Simulation summary

Crystal; Space group; Case; Method; Remark; Result; measured
Cd3 Se4 Zn1; Pm; -; PET-MAD-S 1.6 (machine-learned potential); -; ΔHf -0.78 eV atom⁻¹; -
N2 Ta1 V1; Amm2; -; r2SCAN meta-GGA; -; mean atomic volume 9.8 Å³ per atom; -
RuPtCo4Si6; I-42m; -; DFT (PBE); -; calculated electronic band gap 0.00 eV; -
Hf2Zr3Se10; C2/m; +1.5% uniaxial strain along [010], other dimensions held; PET-OMAD-S (machine-learned potential); -; "energy relative to the unstrained structure 2.927 meV atom⁻¹; longitudinal stress in uniaxial tension (+) or compression (−) 2.917 GPa"; -
NaLuS2; R-3m; +3% uniaxial strain along [1-100]; DFT (PBE); -; "energy relative to the unstrained structure 6.270 meV atom⁻¹; longitudinal stress in uniaxial tension (+) or compression (−) 2.962 GPa"; -
HfTi3O8; P2/m; -1.5% biaxial strain in the (001) plane; DFT (PBEsol); -; "unit-cell parameter a 4.570 Å; lattice parameter b 2.974 Å; lattice parameter c 9.460 Å; crystallographic density Dx 5.814 g cm⁻³; mean nearest-neighbour (NN) spacing 1.960 Å; shortest center-to-vertex distance in the Hf coordination polyhedron 2.029 Å"; -
Bi2 Te3; -; isolated sheet, under an in-plane biaxial strain of -1%; DFT (PBEsol); -; ionization energy 5.30 eV; -
Au1 Mn2 Zn1; P4/mmm; [001] axis strained uniaxially by -2.25%; DFT (PBE); -; mean atomic volume 15.1 Å³ per atom; -
1T-TiSe2; -; under biaxial strain of +3% in the (0001) plane; PBE+D3(BJ); without LO-TO splitting; highest phonon wavenumber at q = 0 (without LO–TO splitting) 291 cm^-1; -
Al1 O6 Sc3; R3; -; DFT (PBEsol); doubtful; reciprocal of the direction-averaged inverse hole effective mass 1.290 mₑ; -
Br2 Cr1; P-1; under biaxial strain of +0.5% in the (001) plane; PBE+D3(BJ); -; "longest Cr bond length in the first coordination shell 2.529 Å; ε⊥ (normal to the (001) plane) -0.389 %"; -
chalcopyrite CuGaSe2; -; under biaxial strain of -1.2% in the (001) plane; DFT (PBEsol); -; calculated lowest direct bandgap 0.160 eV; unstrained CuGaSe2 (chalcopyrite, I-42d): band gap = 1.72 eV
Ge3 Si1; P3m1; under biaxial strain of -1.5% in the (0001) plane; DFT-LDA; -; mean atomic volume 20.9 Å³ per atom; -
Ag1 Cs1 Mo1 S4; F-43m; -; vdW-DF-cx; -; calculated electronic band gap 1.79 eV; -
NiZn5O6; P3m1; +1% biaxial strain in the (0001) plane; DFT (PBEsol); -; total magnetic moment per atom 0.17 μB/atom; -
Fe6 Li1 P4; P-6m2; -; SevenNet-0 (machine-learned potential); -; mean atomic volume 11.1 Å³ per atom; -
Hg3 S3 Se2 Zn2; Cm; -; Stillinger-Weber (force field); -; "Hill shear modulus 22.07 GPa; Young's modulus (Voigt–Reuss–Hill average) 59.60 GPa; νH 0.350; longitudinal sound velocity vl (polycrystalline) 3.744 km s⁻¹; polycrystalline transverse sound velocity 1.798 km s⁻¹; Debye temperature ΘD from the average sound velocity 208.7 K"; -
monoclinic HfO2; P21/c; +0.75% biaxial strain in the (001) plane; PET-MAD-S 1.6+D3(BJ) (machine-learned potential); -; mean atomic volume 11.6 Å³ per atom; unstrained HfO2 (P21/c): volume = 11.53 Å³/atom (diffraction)
WRh; P-6m2; -; vdW-DF-C09; -; "density of states N(E) averaged over approximately EF ± 0.2 eV 0.848 states/eV per atom; ⟨vF⟩ 4.903 10⁵ m/s; Hill shear modulus 115.8 GPa; Young's modulus (Voigt–Reuss–Hill average) 309.9 GPa; single-crystal elastic constant C11 444.1 GPa; single-crystal elastic constant C12 294.5 GPa"; -
Cs1 I3 Pb1; I4/mcm; [100] axis strained uniaxially by +2.4%; rSCAN; -; calculated lowest direct bandgap 1.721 eV; -
Al4 As3 Sb1; Amm2; -; PET-MAD-S 1.6+D3(BJ) (machine-learned potential); -; "Hill shear modulus 35.92 GPa; Young's modulus (Voigt–Reuss–Hill average) 90.76 GPa; νH 0.263; Vickers hardness (empirical model) 5.424 GPa; longitudinal sound velocity vl (polycrystalline) 5.349 km s⁻¹; polycrystalline transverse sound velocity 3.032 km s⁻¹"; -
α′-Ag3In; Pm-3m; -; r2SCAN meta-GGA; -; "polycrystalline transverse sound velocity 1.550 km s⁻¹; Debye temperature ΘD from the average sound velocity 197.4 K"; -
C1 N4 Nb4 Si1 Ta4; C222; -; DFT (PBEsol); -; mean atomic volume 12.8 Å³ per atom; -
Al2 As2 P1 Sb1; Cm; -; DFT (PBE); -; "crystallographic density Dx 3.931 g cm⁻³; mean nearest-neighbour (NN) spacing 2.439 Å; unit-cell parameter a 6.796 Å; lattice parameter b 12.23 Å; lattice parameter c 4.089 Å; β angle of the conventional unit cell 117.6 deg"; -
Bi3 Sb1 Se3 Te3; Cm; -; DFT-LDA; -; mean atomic volume 29.8 Å³ per atom; -
In1 N3 Sc2; Immm; -; DFT (PBE); doubtful: it includes the strain energy of another functional's geometry; configurational energy relative to the ordered C2/m structure containing 44% unlike pairs 8.320 meV atom⁻¹; -
diamond-cubic Ge; Fd-3m; -; DFT (PBE); -; B0 59 GPa; bulk modulus = 77.2 GPa (diamond, 298 K)
rock-salt CsF; Fm-3m; -; DFT-LDA; -; electron effective mass m* 1.30 mₑ; -
HfZrAl; Ima2; -; DFT-LDA; -; density of states N(E) averaged over approximately EF ± 0.2 eV 1.040 states/eV per atom; -
Mo1 Se1 Te1; R3m; under biaxial strain of +3% in the (0001) plane; HSE06 hybrid DFT; -; calculated electronic band gap 0.83 eV; -
O5 Sb1 Ta1; Pm; +3.6% uniaxial deformation along [010], cell otherwise fixed; DFT (PBE); -; "energy relative to the unstrained structure 30.50 meV atom⁻¹; longitudinal stress in uniaxial tension (+) or compression (−) 18.87 GPa"; -
C3 In3 Sc1; P-6m2; -; DFT-LDA; -; lowest optical phonon frequency at Γ (imaginary shown as negative) 50.44 cm^-1; -